DFT results

* orthorhombic sodium carbide (NaC) (Immm): MACE-MPA-0+D3(BJ) (machine-learned potential) atomic volume 17.2 Å^3/atom; vs experiment: volume = 18.05 Å³/atom (diffraction)
* trigonal SrAl2Si2 (P-3m1), Pb_Al center, substituted fraction x = 1/12: PBEsol mean density of states in a window of roughly ±0.4 eV centred on EF 0.172 states/eV per atom